Simulation summary

## wurtzite InAs (P6_3mc)
PBEsol results
remark: without LO-TO splitting
highest optical phonon frequency at Γ: 210 1/cm
expt.: InAs (P63mc): highest zone-centre phonon = 217.2 cm⁻¹ (nanostructure, 78 K, Raman scattering)

## IrCo (R-3m), -2.4% biaxial strain in the (0001) plane
PBE results
density of states N(E) averaged over approximately E_F ± 0.4 eV: 1.226 states/eV per atom
highest spin moment of any atom: 1.418 Bohr magnetons